formula	space group	case	method	remark	result	measured
BaZnGe	#194	-	LDA	-	density of states within about 0.2 eV of the Fermi energy 0.289 states/eV per atom	-
Hf₂MoSb	#123	-	PET-OMat-S (machine-learned potential)	-	cell volume per atom 20.0 Å^3/atom	-
SrCa₃Ag₆Al₂	#160	-	PET-MAD-S 1.6 (machine-learned potential)	-	bulk elastic modulus 51 GPa	-
Ag₂Au	#139	+3% biaxial strain in the (001) plane	r2SCAN	-	cell volume per atom 17.5 Å^3/atom	-
Hg₃MgS₄	#215	-	PBEsol	-	c44 24.15 GPa; Poisson's ratio (Voigt–Reuss–Hill average) 0.376; longitudinal acoustic velocity (polycrystalline average) 3.562 km/s; transverse acoustic velocity vT in polycrystalline form 1.588 km/s; θD from elastic constants 183.4 K	-
Sn5Se3Te2	Immm	-	PET-OMat-S (machine-learned potential)	-	formation energy -0.37 eV atom⁻¹	-
Y₂TiNbGe₂	#115	-	WC	doubtful: it includes the strain energy of another functional's geometry	formation energy -0.73 eV atom⁻¹	-
BaRh2Sn	R-3m	+0.75% uniaxial strain along [0001]	HSE12s	-	cell volume per atom 24.4 Å^3/atom	-
SnZn₄Se₅	#82	-	HSE06	-	theoretical density 5.018 g/cm³; average distance from each atom to its closest neighbor 2.519 angstrom; lattice constant a 9.278 angstrom; unit cell dimension c 5.960 angstrom; average of the 4 shortest interatomic distances from the Zn site 2.486 angstrom	-
LaZr₂Ir₂	#139	-	PET-MAD-S 1.6 (machine-learned potential)	-	lowest zone-center optical phonon frequency (negative if imaginary) 58.57 cm-1	-
rock-salt indium phosphide	#225	-0.5% biaxial strain in the (110) plane	PBEsol	-	cell volume per atom 20.2 Å^3/atom	unstrained InP (F-43m): volume 25.03 Å³/atom (diffraction)
LuCoBN	P4/nmm	-	HSE06	-	c33 392.6 GPa; c44 129.6 GPa; Poisson's ratio (Voigt–Reuss–Hill average) 0.261; longitudinal acoustic velocity (polycrystalline average) 6.214 km/s; transverse acoustic velocity vT in polycrystalline form 3.536 km/s; θD from elastic constants 532.1 K	-
ZnO	F-43m	+4.5% uniaxial strain along [001], other dimensions held	Tersoff (force field)	-	energy relative to the unstrained structure 14.95 meV atom⁻¹; applied uniaxial stress (σ > 0 for tension) 8.924 GPa	-
NbMo₂C₂	#166	-	PBEsol	without LO-TO splitting	highest optical phonon frequency at Γ 660 cm-1	-
Zr2VIn	P4/mmm	-	LDA	-	cell volume per atom 18.9 Å^3/atom	-
CdInGaTe₄	#82	-	PBEsol	-	bulk elastic modulus 29 GPa	-
ZrHf2S2Se4	C2/m	-	rVV10	-	calculated minimum direct band gap 0.665 eV	-
NaICl₂	#15	+2% biaxial strain in the (001) plane	PBEsol	-	cell volume per atom 30.8 Å^3/atom	-
Ga₂Al₂N₃As	#156	at 20 GPa	HSE06	-	calculated band-gap energy 0.00 eV	-
AlGa₃N₃Sb	#8	-	r2SCAN	without LO-TO splitting	highest optical phonon frequency at Γ 874 cm-1	-
Nb₄Pt	#12	-	PBEsol	-	bulk elastic modulus 208 GPa	-
Hg2SSe	I-42d	-	Stillinger-Weber (force field)	-	c44 25.84 GPa; Poisson's ratio (Voigt–Reuss–Hill average) 0.340; longitudinal acoustic velocity (polycrystalline average) 3.313 km/s; transverse acoustic velocity vT in polycrystalline form 1.632 km/s; θD from elastic constants 182.8 K	-
Ta₂Fe₂Ir₃Rh	#69	-	HSE06	without LO-TO splitting	highest optical phonon frequency at Γ 256 cm-1	-
Al₄NP₂As	#25	+1% uniaxial strain along [001], other dimensions held	GFN1-xTB (tight binding)	-	energy relative to the unstrained structure 0.572 meV atom⁻¹; applied uniaxial stress (σ > 0 for tension) 0.950 GPa	-
α′-gallium(III) sulfide	#9	-	PET-OMAD-S (machine-learned potential)	-	formation energy -0.69 eV atom⁻¹	formation enthalpy -122.8 kcal/mol (298 K)
NiAs-type PtSn	-	+1.6% biaxial strain in the (11-20) plane	WC	-	cell volume per atom 20.6 Å^3/atom	unstrained PtSn (P63/mmc): volume 19.78 Å³/atom (diffraction)
Ca6S5Se	C2/m	-2% uniaxial strain along [100]	evGW0@r2SCAN	-	calculated minimum direct band gap 4.997 eV	-
Cu₂CdSiS₂Se₂	#42	at 0.5 GPa	SevenNet-l3i5 (machine-learned potential)	-	cell volume per atom 21.1 Å^3/atom	-
Ag₃Au₃TaNbS₈	#21	-	r2SCAN	-	calculated band-gap energy 1.20 eV	-
V₂O₅ (vanadium pentoxide)	#2	+1% uniaxial strain along [100]	PET-OMat-S+D3(BJ) (machine-learned potential)	-	lowest zone-center optical phonon frequency (negative if imaginary) 70.15 cm-1	-
SnPtS₂Se₂	#12	+1.6% uniaxial strain along [001]	r2SCAN+D3(BJ)	without LO-TO splitting	highest optical phonon frequency at Γ 322 cm-1	-
MnCo₃Ga₄	#123	+3% uniaxial strain along [001]	PET-OMat-S (machine-learned potential)	doubtful: it relaxed to a cell whose proportions differ from the given one's by over 8%	cell volume per atom 12.4 Å^3/atom	-